DFT results

DFT (LDA) gives a substitutional Cd impurity at the Al site (CdAl) in ScAlO3 (space group #161) (1/8 substitution) a calculated width of the largest electronic gap close to EF of 4.246 eV and a calculated energy separation between the highest filled and lowest empty states of 0.000 eV. DFT-r2SCAN predicts that a nanosheet of Ge2Al2Se5 (space group #164) (2L) has an IP of 5.34 eV. DFT-PBE predicts that neutral In on the Al site (InAl) in In2GaAlO6 (space group #146) (40-atom simulation cell) has a mean radial displacement of the defect's first coordination shell (positive outward) of 0.180 Å and a maximum displacement of a host atom from its unrelaxed position of 0.222 Å. DFT-PBE predicts that Mo2SbS2 (space group #11) has a volume of 19.3 Å³/atom. In experiments on it, the volume is 18.68 Å³/atom (diffraction). DFT-PBE predicts that MnCoSn2O6 (space group #146) (remark: not the ground state) has a volume of 11.9 Å³/atom. WC gives a neutral S vacancy in marcasite FeS2 (space group Pnnm) (24-atom cell) a calculated energy separation between the highest filled and lowest empty states of 0.000 eV. DFT-PBEsol predicts that a neutral Ge monovacancy (VGe) (site 4 of 4) in Ge2SiN4 (space group #6) (supercell size: 28 atoms, reference: pure elements) has a ΔEf of 9.27 eV. PET-OMAD-S (machine-learned potential) gives a (0001)-oriented A7 Sb surface (slab thickness = 18.4 Å) a surface energy per unit area of 0.28 J/m^2. vdW-DF-C09 predicts that SrAgCoAs2 (space group #129) has a density of states within about 0.2 eV of the Fermi energy of 0.514 states/eV per atom. DFT (LDA) predicts that a (100) film of Ti2SiGe (about 7 Å thick (on the ordered crystal's own axes), with Pt for the outermost Ti) has a density of states within about 0.2 eV of the Fermi energy of 0.718 states/eV per atom. DFT (LDA) gives a substitutional Bi impurity at the Sn site (BiSn) in SnSSe (space group #109) (1/8 substitution) a substitutional energy of 0.99 eV. DFT-r2SCAN predicts that a nanosheet of NbO2 (with +1% equibiaxial strain applied in the sheet plane) has a WF of 7.16 eV. DFT-PBEsol gives a (010)-oriented ordered Ge0.125Si0.875 surface (space group #35) (d_slab = 14.2 Å, hydrogen termination) (remark: doubtful: it includes the strain energy of another functional's geometry) a γ (relative to bulk and molecular H2) of 0.430 J/m^2. DFT-PBEsol gives F substituting for O (next to 1 Lu and 3 Y) in Y2LuScO6 (space group P3m1) (1 in 18) a calculated width of the largest electronic gap close to EF of 3.878 eV and a calculated energy separation between the highest filled and lowest empty states of 0.000 eV. SevenNet-l3i5 (machine-learned potential) gives a neutral Sn-on-Si antisite in Sn2GeSi (space group R3m) (28-atom cell, from the pure elements) a ΔEf of -0.03 eV. DFT-PBE gives a substitutional As impurity at the S site (AsS) in a sheet of WS2 (4.17% As substitution) a WF of 5.70 eV. DFT-PBE gives SnPbSi2O8 (space group #6) an effective mass of electrons of 0.29 m_e. rVV10 gives a nanosheet of SnGeSSe (space group #6) (4L) a cleavage energy of 0.49 J/m^2. r2SCAN+D3(BJ) gives Zn2Ge2AsP3 (space group #5) a formation enthalpy of -0.26 eV per atom. RPBE gives a neutral N vacancy (next to 6 Hf) in Hf2Zr2CN3 (space group P-6m2) (32-atom cell) a density of states within about 0.4 eV of the Fermi energy of 0.281 states/eV per atom. DFT-PBEsol predicts that ScTaAl2Si2 (space group #5) has a density of states within about 0.4 eV of the Fermi energy of 0.668 states/eV per atom. DFT-PBE predicts that the (11-20) surface of HfZr2NbN4 (space group P-6m2) (6.2 Å film) has a density of states within about 0.2 eV of the Fermi energy of 0.537 states/eV per atom. PET-OMAD-S (machine-learned potential) predicts that the (100) surface of MoRuAl4 (space group Cmmm) (6.8 Å film) has a surface energy per unit area of 1.85 J/m^2. MACE-MPA-0 (machine-learned potential) gives a neutral Cu interstitial in Cu (space group Fm-3m) (27-atom cell, from the pure elements) a ΔEf of 4.05 eV. DFT-PBEsol predicts that a thin film exposing the (110) face of AlN (thickness: approx. 11 Å) has an IP of 5.62 eV. WC predicts that a substitutional Sn impurity at the Ga site (SnGa) in InGaAsSb (space group #25) (1/8 substitution) (remark: doubtful: it includes the strain energy of another functional's geometry) has a substitutional energy of 0.67 eV. DFT-PBE predicts that a neutral Sb monovacancy (VSb) in AlSb (space group #36) (+1.2% biaxial strain in the (11-20) plane, 32-atom supercell) has a mean radial displacement of the defect's first coordination shell (positive outward) of -0.119 Å and a maximum displacement of a host atom from its unrelaxed position of 0.760 Å. DFT-r2SCAN predicts that a (10-10)-oriented AuCuSb2 surface (space group #164) (slab thickness = 7.4 Å) (remark: doubtful: it includes the strain energy of another functional's geometry) has a surface energy per unit area of 0.29 J/m^2. DFT-PBE predicts that the (100) surface of GeTiO4 (space group P-421m) (6.8 Å film) has a surface energy per unit area of 0.66 J/m^2. DFT-PBEsol predicts that a neutral As monovacancy (VAs) (next to 2 Al and 2 Ga) in ordered Ga0.2Al0.8As (space group #44) (supercell size: 30 atoms, reference: pure elements) has a ΔEf of 3.57 eV. HSE06@PBE gives a (11-20)-oriented InGaAlAs3 surface (space group #156) (slab thickness = 4.2 Å) a calculated energy gap of 2.41 eV. DFT-PBEsol gives a (010)-oriented Fe3CoNi2 surface (space group #12) (slab thickness = 7.2 Å) (remark: doubtful: it includes the strain energy of another functional's geometry) a surface energy per unit area of 3.01 J/m^2.